First-principles data

Ca₂NiMoSb₄ in P4̄m2, pressure: 6 GPa
functional: DFT-PBE
length of lattice vector a: 4.238 Å
c-axis lattice parameter: 9.960 Å
crystal density: 6.701 g cm⁻³
⟨dNN⟩: 2.855 Å
avg. NN distance at the Ni site (8 neighbors): 2.814 Å

Sr₃Cd in Fm3̄m
functional: DFT-PBE
crystal density: 3.728 g cm⁻³
⟨dNN⟩: 3.787 Å
length of lattice vector a: 8.745 Å
avg. NN distance at the Cd site (8 neighbors): 3.787 Å

Zn6STe5 in Cm
functional: PET-MAD-S 1.6+D3(BJ) (machine-learned potential)
remark: without LO-TO splitting
highest Γ-point phonon frequency: 290 cm^-1

bcc Fe in Im-3m
functional: DFT-r2SCAN
average DOS within approximately ±0.2 eV of the Fermi level: 0.755 states/eV per atom
Fermi velocity averaged over the Fermi surface: 4.440 10⁵ m/s
degree of spin polarisation around EF: -67.44 %
arithmetic mean of the Voigt and Reuss shear moduli: 66.48 GPa
Hill Young's modulus EH: 177.9 GPa
C11: 230.9 GPa
experimental value: shear modulus = 82 GPa (polycrystal, electrolytic), Young's modulus = 207 GPa (annealed), C11 = 237 GPa (bcc, 250 K)

MoVN2 in P4/mmm, at 2.5 GPa
functional: DFT-PBEsol
length of lattice vector a: 2.966 Å
c-axis lattice parameter: 4.175 Å
crystal density: 7.907 g cm⁻³
⟨dNN⟩: 2.088 Å
avg. NN distance at the Mo site (6 neighbors): 2.094 Å

LaBiAl₂O₆ in I4̄2m
functional: DFT-PBEsol
mean atomic volume: 10.8 Å³/atom

Li₃Cd in Fm3̄m, [111] axis strained uniaxially by -0.75%
functional: PET-OMAD-S (machine-learned potential)
strain energy Es: 0.156 meV/atom
uniaxial stress (+ tensile, − compressive): -0.364 GPa

B20 MnSi in P2₁3, (111)-plane biaxial strain: +1%
functional: PET-OMat-S (machine-learned potential)
strain energy Es: 2.549 meV/atom
average in-plane stress (tensile positive): 3.481 GPa

VSe in Cmcm
functional: DFT-HSE06
largest on-site spin moment: 2.369 μB

TaSnS₂Se₂ in P3m1, (0001)-plane biaxial strain: -0.8%
functional: optB88-vdW
mean atomic volume: 23.0 Å³/atom

TaNSe in P2₁/c
functional: MACE-MPA-0 (machine-learned potential)
remark: without LO-TO splitting
highest Γ-point phonon frequency: 663 cm^-1

SbBr₃ in C2/m
functional: r2SCAN+D4
calculated energy gap: 2.48 eV

BaMgGe in P4/nmm
functional: MACE-MPA-0 (machine-learned potential)
mean atomic volume: 29.2 Å³/atom
experimental value: volume = 28.42 Å³/atom (diffraction)

In₂Ga₃AsN₄ in P1, [001] axis strained uniaxially by +2.4%
functional: HSE06@PBE
calculated energy gap: 1.08 eV

MoPC in Pmm2
functional: DFT-PBE
crystal density: 6.120 g cm⁻³
⟨dNN⟩: 1.849 Å
length of lattice vector a: 2.815 Å
b-axis lattice constant: 5.244 Å
c-axis lattice parameter: 5.108 Å
avg. NN distance at the Mo site (2 neighbors): 2.234 Å

rhombohedral NaNiO₂, pressure: 5 GPa
functional: DFT-PBEsol
net spin moment: 0.25 μB/atom

AlB2N3 in Fmm2
functional: PBE0@PBE
calculated direct gap Eg,dir: 5.654 eV

Ta3Nb3C2N4 in Cm, +1% biaxial strain in the (001) plane
functional: DFT-PBEsol
mean atomic volume: 10.7 Å³/atom

MnCoPdNi in Pmm2, +1.5% biaxial strain in the (001) plane
functional: DFT-PBEsol
average DOS within approximately ±0.2 eV of the Fermi level: 0.844 states/eV per atom
Fermi velocity averaged over the Fermi surface: 2.772 10⁵ m/s
degree of spin polarisation around EF: -45.97 %
largest on-site spin moment: 3.390 μB
strain energy Es: 5.946 meV/atom
average in-plane stress (tensile positive): 5.195 GPa

SrPd2AsSb in I4mm
functional: PET-MAD-S 1.6 (machine-learned potential)
mean atomic volume: 21.8 Å³/atom

HfSiC2 in R3m, -2% biaxial strain in the (0001) plane
functional: rev-vdW-DF2
strain energy Es: 11.31 meV/atom
average in-plane stress (tensile positive): -7.148 GPa

InGa5As6 in P3m1, -3% uniaxial strain along [0001], other dimensions held
functional: DFT-PBEsol
lowest zone-center optical phonon frequency (negative if imaginary): 31.25 cm^-1

GeSb₂Se₂Te₂, 2D slab, +2.4% equibiaxial in-plane strain
functional: HSE06@PBE
calculated energy gap: 0.71 eV

Tl12NFBr8 in P4/m
functional: PW91
directionally averaged hole effective mass (harmonic mean): 0.450 m_e

Sr₂MgWO₆ in I4/m, [001] axis strained uniaxially by -1%
functional: SevenNet-l3i5 (machine-learned potential)
mean atomic volume: 12.9 Å³/atom

TiAs in F4̄3m
functional: DFT-PBE
enthalpy of formation: -0.28 eV per atom
experimental value: TiAs (P63/mmc): formation enthalpy = -149.7 kJ/mol

ZrHfCu₂ in Pmma, pressure: 8 GPa
functional: DFT-PBE
remark: doubtful: the k-mesh, or the interpolation on it, may be too coarse
electronic density of states at the Fermi level N(EF): 0.899 states/eV per atom

Zr3TiO8 in I-42m, +1% biaxial strain in the (001) plane
functional: PET-OMat-S (machine-learned potential)
strain energy Es: 3.219 meV/atom
average in-plane stress (tensile positive): 4.504 GPa

CaB₆ in Pm3̄m, (110)-plane biaxial strain: +2.4%
functional: DFT-PBE
mean atomic volume: 10.5 Å³/atom
experimental value: unstrained CaB6 (Pm-3m): volume = 10.21 Å³/atom (diffraction)

rock salt SnSe in Fm3̄m, +1.6% biaxial (001) strain at constant perpendicular cell length
functional: DFT-PBEsol
remark: without LO-TO splitting
highest Γ-point phonon frequency: 29 cm^-1

CuSe2 in Pnnm
functional: PET-MAD-S 1.6 (machine-learned potential)
mean atomic volume: 19.6 Å³/atom
experimental value: volume = 20.40 Å³/atom (diffraction)

zinc-blende SiGe in F-43m
functional: DFT-PBEsol
mean atomic volume: 21.3 Å³/atom